Simulation summary

cubic ReO$_{3}$ [Pm-3m] / rev-vdW-DF2 / average volume per atom: 13.6 Å³ per atom; vs measured: volume 13.02 Å³/atom (diffraction)
BSb [F-43m] / PBEsol / directionally averaged lattice thermal conductivity κ$_{L}$ at 300 K: 356.3 W m-1 K-1 / average κ$_{L}$ at 300 K (isotopically pure): 604.5 W m-1 K-1
ZrVC$_{2}$ [P4/mmm] / LDA / formation energy per atom: -0.52 eV per atom
alpha2-Ti$_{3}$Al, at a pressure of 3 GPa / PBEsol (remark: without LO-TO splitting) / highest phonon wavenumber at q = 0 (without LO–TO splitting): 336 cm⁻¹
GeSiC$_{2}$ [P-4m2], uniaxial strain ε = +1% along [001] / GFN1-xTB (tight binding) / average volume per atom: 11.8 Å³ per atom
WZ InAs / PET-OMAD-S (machine-learned potential) / G$_{H}$: 24.34 GPa / isotropic Young's modulus in the Voigt–Reuss–Hill (VRH) scheme: 63.20 GPa / C11: 85.89 GPa / C12: 39.14 GPa / C13: 30.41 GPa / C33: 98.50 GPa; vs measured: InAs (F-43m): shear modulus 29.5 GPa (isotropic average of measured elastic constants), Young's modulus 76 GPa (polycrystal)
GaAlN$_{2}$ [P3m1], under biaxial strain of +1% in the (11-20) plane / SevenNet-0 (machine-learned potential) / average volume per atom: 11.3 Å³ per atom
hcp Ag [P6$_{3}$/mmc], at a pressure of 1.5 GPa / r2SCAN / average volume per atom: 17.1 Å³ per atom; vs measured: Ag (P63/mmc) at ambient pressure: volume 17.81 Å³/atom (diffraction)
CaMg2Bi2 [P-3m1], at 1 GPa / PET-OMAD-S (machine-learned potential) (remark: without LO-TO splitting) / highest phonon wavenumber at q = 0 (without LO–TO splitting): 237 cm⁻¹
cubic HgF$_{2}$, cell parameters taken from CdF$_{2}$ / GW (G0W0 from PBE) / computed minimum direct band gap: 2.829 eV
Rb [Im-3m], under biaxial strain of +0.8% in the (111) plane / PBEsol / phonon-limited in-plane resistivity ρ$_{ab}$ at 300 K: 14.89 uOhm cm / phonon-limited electrical resistivity ρ$_{c}$ at 300 K: 14.31 uOhm cm / λ: 0.175 / average distance an electron travels between collisions at 300 K: 17.92 nm; vs measured: unstrained Rb (bcc, Im-3m): resistivity 12.5 μΩ cm (293 K)
hcp Y [P63/mmc], +1.5% biaxial strain in the (0001) plane, other dimensions held / PBEsol / DOS within ~0.2 eV of E$_{F}$: 1.930 states/eV per atom / mean Fermi speed: 2.661 10⁵ m/s / orientationally averaged unscreened plasma frequency: 4.049 eV / basal-plane Drude plasma energy ħω_p: 3.378 eV / intraband plasma frequency ω$_{p}$ (E ∥ c): 5.133 eV / orientationally averaged ρλ figure of merit: 10.30 10⁻¹⁶ Ω m²
cubic KCaF$_{3}$ / PBEsol / softest optical mode frequency at q = 0 (negative if unstable): -50.36 cm⁻¹
RhO2 [P42/mnm], at 3 GPa / PBEsol / lattice constant a: 4.446 Å / unit-cell parameter c: 3.072 Å / mass density: 7.377 g/cm³ / nearest-neighbor distance averaged over all atoms: 1.931 Å / minimum first-shell distance around Rh: 1.931 Å / d$_{max}$ from Rh to its first coordination shell: 1.957 Å; vs measured: RhO2 (P42/mnm) at ambient pressure: density 7.2 g/cm³; RhO2 (rutile, P42/mnm) at ambient pressure: a = 4.489, c = 3.09 Å
pyrite-type RhSe$_{2}$ / PET-OMAD-S (machine-learned potential) / polycrystalline P-wave velocity: 4.863 km s⁻¹ / S-wave velocity of the polycrystalline material: 2.470 km s⁻¹ / Debye temperature from elastic constants: 315.1 K
B3 BeSe / PBEsol / C44: 67.70 GPa / ν$_{VRH}$: 0.226 / polycrystalline P-wave velocity: 5.932 km s⁻¹ / S-wave velocity of the polycrystalline material: 3.531 km s⁻¹ / Debye temperature from elastic constants: 454.3 K